{"formula": "δ-MoN", "sg": "P6_3mc", "case": "+2.25% equibiaxial strain in (0001)", "xc": "LDA", "calculated band gap E_g [eV]": 0.00, "lab value": "unstrained MoN (P63mc): band gap = 0 eV (a metal, no gap)"}
{"formula": "rhombohedral VBiNa2O6", "sg": "R3", "xc": "GGA-PBEsol", "electron effective mass [m_0]": 0.86}
{"formula": "tetragonal AlScLa2O6", "sg": "P4/mmm", "xc": "GGA-PBEsol", "remark": "without LO-TO splitting", "highest Γ-point phonon frequency [1/cm]": 754}
{"formula": "orthorhombic BiTlI4", "sg": "Cmmm", "xc": "GGA-PBE", "electron effective mass [m_0]": 0.30}
{"formula": "ScSn2BiO6", "sg": "Imm2", "xc": "GGA-PBE", "E_form [eV atom⁻¹]": -1.57}
{"formula": "trigonal TaZrCN", "sg": "P3m1", "case": "-1.5% equibiaxial strain in (0001)", "xc": "GGA-PBEsol", "calculated band gap E_g [eV]": 0.00}
{"formula": "monoclinic AlGaIn2N4", "sg": "Cm", "case": "uniaxial ε_[100] = +2.25%, ε_⊥ = 0", "xc": "GGA-PBE", "calculated min. direct gap [eV]": 0.593}
{"formula": "orthorhombic CrLi2O4", "sg": "Cmcm", "xc": "GGA-PBEsol", "volume [Å³/atom]": 10.6, "lab value": "CrLi2O4 (R-3): volume = 12.68 Å³/atom (diffraction)"}
{"formula": "TaPtAl2", "sg": "I4/mmm", "xc": "PET-OMat-S (machine-learned potential)", "elastic constant C44 [GPa]": 12.58, "Poisson's ratio (Voigt–Reuss–Hill average)": 0.438, "longitudinal wave speed c_L in a polycrystal [km/s]": 4.148, "transverse sound velocity v_t of the polycrystalline aggregate [km/s]": 1.379, "θ_D from elastic constants [K]": 185.6}
{"formula": "trigonal V5Ti3C4", "sg": "P3m1", "case": "in the Ti3Ta5C4 lattice", "xc": "GGA-PBE", "mean nearest-neighbour distance [Å]": 2.260, "mean radius of the first coordination shell around the vanadium site [Å]": 2.770}
{"formula": "tetragonal AuO2", "sg": "P4_2/mnm", "xc": "GGA-PBEsol", "electronic density of states near the Fermi level (within about 0.2 eV) [states/eV per atom]": 0.302, "energy difference ΔE with respect to the Fd-3m phase [meV/atom]": -182.2}
{"formula": "rhombohedral BaTiO3", "sg": "R3m", "case": "-1% biaxial strain in the (0001) plane", "xc": "GGA-PBE", "remark": "without LO-TO splitting", "highest Γ-point phonon frequency [1/cm]": 544, "lab value": "unstrained BaTiO3 (R3m): highest zone-centre phonon = 522 cm⁻¹ (single crystal, Raman scattering)"}